First-principles data

With GGA-PBE, we obtain for tetragonal lanthanum oxychloride (No. 129) (under biaxial strain of +4.5% in the (100) plane) a frequency of the lowest Γ-point optical mode (negative values denote imaginary frequencies) of 76.16 cm^-1, an average electronic part of the relative permittivity of 4.142 and a n∞ (orientational average) of 2.035.
With LDA, we obtain for tetragonal ZrMnCu2 (No. 99) (with the lattice vectors of ZrTiCu2) a theoretical energy gap of 0.00 eV.
With LAK, we obtain for orthorhombic ZrTaC2 (No. 25) (under biaxial strain of -2.25% in the (001) plane) a theoretical energy gap of 0.00 eV.
Calculations on Re4S5Se3 (Pm) with PBE+D3(BJ) yield an E_form of -0.38 eV atom⁻¹.
Calculations on cubic Li3Sb (lithium antimonide) (No. 225) (under biaxial strain of +2.4% in the (111) plane) with GW (G₀W₀@PBEsol) yield a theoretical direct band gap of 2.626 eV. As measured, Li3Sb (Fm-3m) has a smallest direct gap of 3.1 eV (film, optical).
With CHGNet 0.3.0 (machine-learned potential), we obtain for L10 iron palladium (No. 123) (remark: doubtful: it relaxed to a cell whose proportions differ from the given one's by over 8%) an atomic volume of 13.9 A^3/atom.
With SCAN, we obtain for monoclinic ordered Sc0.375Ga0.25Al0.375N (No. 6) (remark: doubtful) a hole effective mass (harmonic mean over directions) of 4.351 mₑ.
Calculations on tetragonal ZrSiS (zirconium silicon sulfide) (No. 129) (under biaxial strain of -2.4% in the (001) plane) with GGA-PBEsol yield an a of 3.438 Å, a cell parameter along the c axis of 8.147 Å, a density of 5.220 g cm⁻³, an average nearest-neighbor distance ⟨dNN⟩ of 2.544 Å, a d_min(Si–first shell) of 2.431 Å and a first-shell Si bond distance (max.) of 2.785 Å. Experiment gives unstrained ZrSiS (tetragonal PbFCl type, P4/nmm) a = 3.545, c = 8.058 Å (single crystal, 293 K, single-crystal X-ray diffraction). Experiment gives unstrained ZrSiS (tetragonal, P4/nmm) a density of 4.96 g/cm³ (calculated from X-ray cell).
Calculations on a two-dimensional structure of VS2 (vanadium disulfide) (with the lattice vectors of VSe2) with vdW-DF (remark: doubtful) yield a near-Fermi-level density of states (DOS, window half-width ≈ 0.2 eV) of 0.620 states/eV per atom.
Calculations on CrMnV2O8 (C2/m) (-0.5% biaxial strain in the (001) plane) with LDA yield a magnetization M of 0.57 Bohr magnetons per atom.
With PET-OMAD-S (machine-learned potential), we obtain for rhombohedral Hf5Al2C3 (No. 166) (-1.2% uniaxial strain parallel to [11-20]) an atomic volume of 15.4 A^3/atom.
Calculations on orthorhombic BaSc2TiO6 (No. 44) with GGA-PBEsol yield an atomic volume of 12.6 A^3/atom.
Calculations on rhombohedral InGa3NSb3 (No. 160) with GGA-PBE yield an atomic volume of 25.7 A^3/atom.
Calculations on trigonal Cu2ScAlO4 (No. 164) with SevenNet-0 (machine-learned potential) yield a frequency of the lowest Γ-point optical mode (negative values denote imaginary frequencies) of 58.61 cm^-1.
With GGA-PBE, we obtain for hexagonal NdNi6Cu3Zn2 (No. 194) an a of 4.925 Å and a cell parameter along the c axis of 15.42 Å.
Calculations on rhombohedral ordered Si0.5Ge0.125Sn0.375 (No. 160) (under biaxial strain of +0.8% in the (0001) plane) with GFN1-xTB (tight binding) yield a total energy per atom referenced to zero strain of 0.944 meV atom⁻¹ and an average in-plane stress (σxx + σyy)/2 (tensile > 0) of 0.700 GPa.
Calculations on Mg2CdZn2O5 (R3m) with SevenNet-0+D3(BJ) (machine-learned potential) yield an E_form of -1.86 eV atom⁻¹.
Calculations on cubic Sb (antimony) (No. 229) with GGA-PBEsol yield a near-Fermi-level density of states (DOS, window half-width ≈ 0.2 eV) of 0.603 states/eV per atom and a ⟨vF⟩ of 14.57 10⁵ m/s.
Calculations on C11b Cr2Al (No. 139) with r²SCAN yield a near-Fermi-level density of states (DOS, window half-width ≈ 0.2 eV) of 0.771 states/eV per atom and a ⟨vF⟩ of 3.059 10⁵ m/s.
With SevenNet-0 (machine-learned potential), we obtain for orthorhombic Nb4CO3 (No. 47) an E_form of -1.17 eV atom⁻¹.
Calculations on tetragonal GeBiSbS4 (No. 119) with PET-OMAD-S (machine-learned potential) yield a frequency of the lowest Γ-point optical mode (negative values denote imaginary frequencies) of -163.7 cm^-1.
With MEAM (force field), we obtain for alpha-titanium (under biaxial strain of +0.8% in the (0001) plane) an atomic volume of 17.8 A^3/atom. In the lab, unstrained Ti (P63/mmc) shows a volume of 17.64 Å³/atom (diffraction).
With GGA-PBE, we obtain for NbWO5 (Amm2) an atomic volume of 13.8 A^3/atom.
Calculations on rhombohedral Mg2HfGeO6 (No. 146) with GGA-PBE yield an atomic volume of 11.1 A^3/atom.